First-principles data

Q: What does r²SCAN give for a Nowotny–Juza lithium zinc nitride(1 1 0) slab?
A: The ionization energy is 3.57 eV.

Task: estimate the r²SCAN+U+rVV10 result for the (111) surface of Cu2O (space group Pn-3m).
Answer: ionization energy 5.46 eV
Experimentally, the (111) surface of Cu2O (Pn-3m) has an ionisation energy of 5.78 eV ((111) face, 90 K, 6 eV laser photoemission).

Task: estimate the r²SCAN+rVV10 result for a SrMg2As2(01-11) slab (space group P-3m1).
Answer: ionization energy 3.96 eV

Task: estimate the r²SCAN result for a Ba3Si6O12N2(0001) slab (space group P-3).
Answer: ionization energy 4.39 eV

Task: estimate the r²SCAN result for a Cs6MgGe8(1 1 1) slab (space group Pa-3).
Answer: ionization energy 2.32 eV

Q: What does r²SCAN give for a Cs2SrI4(1 1 0) slab (space group Pbam)?
A: The ionization energy is 5.07 eV.

Task: estimate the r²SCAN+U result for a Zn2VF6(1 1 0) slab (space group P42/mnm).
Answer: ionization energy 4.66 eV

Task: estimate the r²SCAN+rVV10 result for an Ag3SbSe4(0 0 1) slab (space group I-42m).
Answer: ionization energy 5.42 eV